Calculated properties

* scandium zirconium telluride ScZr₂Te₂ [I4/mmm]: r²SCAN+rVV10 cell volume per atom 25.7 A^3/atom
* epsilon-bismuth oxide: r2SCAN cell volume per atom 18.2 A^3/atom [observed: volume 17.62 Å³/atom (293 K, diffraction)]
* calcium tantalum nitride Ca₂Ta₃N₆ [P6₃/mcm], (112̄3) surface plane: r2SCAN VBM depth below vacuum 3.94 eV
* lanthanum scandium zinc silicide La₁₁ScZn₁₂Si₁₂ [R32]: r2SCAN (remark: the magnetic order is undecided) magnetic moment 0.08 μ_B/atom
* Ba5 Nb2 O17 Rb3 Ti1 V1 [P1]: r2SCAN bulk modulus B_0 52 GPa
* Pt-Ag compound Pt₃Ag [R3̄m]: r2SCAN formation enthalpy -0.01 eV atom⁻¹
* lanthanum gallium nitride LaGaN [Cmcm], (101) surface plane: r²SCAN+rVV10 γ_surf 0.95 J/m²
* yttrium cadmium selenide Y₂CdSe₄ [Imma], (121) surface plane: r²SCAN+rVV10 γ_surf 0.63 J/m²